| formula | space group | system | lab value | functional | remark | result |
|---|---|---|---|---|---|---|
| Mg5Cu intermetallic | P-62m | - | - | LAK | - | formation energy 0.0 eV/atom |
| TaSeS | P2/m | - | - | r²SCAN+rVV10 | - | lowest optical phonon at the zone centre (negative if imaginary) 18.50 cm⁻¹ |
| AgScGa | P63/mmc | - | - | N12 | - | density of states within about 0.2 eV of the Fermi level 0.670 states/eV per atom |
| Ta2SiB | P63/mmc | on the lattice of Ta2GaB | - | DFT-PBEsol | - | density of states within about 0.2 eV of the Fermi level 0.339 states/eV per atom |
| Mg2HgZnTe4 | Pmm2 | - | - | DFT-r2SCAN | - | static dielectric constant 11 |
| L10 VPt | - | - | - | DFT-PBEsol | - | formation energy -0.6 eV/atom |
| BaLi2AlS4 (barium lithium aluminum sulfide) | I222 | - | - | PBEsol+D3(BJ) | - | density of states within about 0.2 eV of the Fermi level 1.008 states/eV per atom |
| CdSnSTe | Pmm2 | on the lattice of CdHgSTe | - | MS0 | - | density of states within about 0.2 eV of the Fermi level 0.111 states/eV per atom |
| NaLi2Ta3O6 | Cm | - | - | PET-OMAD-S (machine-learned potential) | - | bulk modulus 152 GPa |
| ScBrI2 | P21/m | - | - | DFT-HSE06 | - | calculated smallest direct gap 2.693 eV |
| Si5C | P-6m2 | [1-100] axis strained uniaxially by -2% | - | WC | - | calculated band gap 0.0 eV |
| Ba2WO5 | C2/c | - | - | DFT-r2SCAN | doubtful | hole mass (harmonic mean over directions) 2.830 m_e |
| Mg3GeTe4 | I-42m | - | - | DFT-PBEsol | - | electron effective mass 0.48 m_e |
| Ga2AlBP4 | Amm2 | -4.5% uniaxial strain along [010] | - | DFT-HSE06 | - | calculated smallest direct gap 1.503 eV |
| LiPbNO | R3m | - | - | SevenNet-l3i5 (machine-learned potential) | - | elastic constant C44 17.68 GPa; Poisson's ratio (Hill average) 0.326; longitudinal speed of sound in a polycrystal 3.774 km/s; transverse speed of sound in a polycrystal 1.919 km/s; elastic Debye temperature 258.0 K |
| SiP | R-3m | - | SiP (Cmc21): band gap = 1.71 eV | HSE06+D3(BJ) | - | calculated smallest direct gap 2.748 eV |
| RbTlHfF6 (rubidium thallium hafnium fluoride) | P312 | - | - | DFT-PBEsol | - | electron effective mass 1.28 m_e |
| AuZn3 intermetallic | P63/mmc | - | AuZn3 (Pm-3n): formation enthalpy = -93.8 kJ/mol, or -0.243 eV/atom (298 K) | DFT-r2SCAN | - | formation energy -0.2 eV/atom |
| YSi (yttrium silicide) | Cmcm | cell parameters taken from LuSi | unstrained YSi (Cmcm): band gap = 0 eV (metallic, no gap) | HISS | - | calculated band gap 0.0 eV |
| Nb3S2 | I4/mmm | - | - | HSE12s | - | calculated band gap 0.0 eV |
| SrPt3Ga2 | P6/mmm | - | - | DFT-HSE06 | - | volume 18 Å³/atom |
| CuIn2SbSe2 | I-4m2 | - | - | DFT-HSE06 | - | calculated smallest direct gap 0.253 eV |
| Rb2CaI3Cl | Immm | - | - | DFT-PBEsol | - | electron effective mass 0.34 m_e |
| infinite-layer LaNiO2 | - | under biaxial strain of -1% in the (100) plane | - | DFT-r2SCAN | doubtful; without LO-TO splitting | highest zone-center phonon 578 cm-1 |
| NbAu2 intermetallic | I4/mmm | - | - | PET-OMAD-S (machine-learned potential) | - | lowest optical phonon at the zone centre (negative if imaginary) 134.2 cm⁻¹ |
| Cu2ZnSnS3Se | P1 | [010] axis strained uniaxially by -1% | - | PET-OMAD-S+D3(BJ) (machine-learned potential) | - | energy relative to the unstrained cell 0.261 meV/atom; uniaxial stress, positive in tension -0.416 GPa |
| AlNbPt2 | P4/mmm | - | - | r²SCAN-L | - | volume 15 Å³/atom |
| Ag3PS4 | P-43m | - | - | DFT (LDA) | without LO-TO splitting | highest zone-center phonon 463 cm-1 |
| Mg2In2IBr3Cl2 | Fmmm | - | - | DFT-HSE06 | - | mean distance from I to its 2 nearest neighbours 2.939 Å |
| ordered Mg0.6Hg0.4Se | I-4m2 | - | - | DFT-PBEsol | doubtful | mean electronic relative permittivity 7.575; long-wavelength refractive index (mean over directions) 2.752 |
| Zr2Al intermetallic | I4/mcm | [100] axis strained uniaxially by +3% | - | DFT-HSE06 | without LO-TO splitting | highest zone-center phonon 378 cm-1 |
| YNbSi | P4/nmm | - | - | rev-vdW-DF2 | - | formation energy -0.7 eV/atom |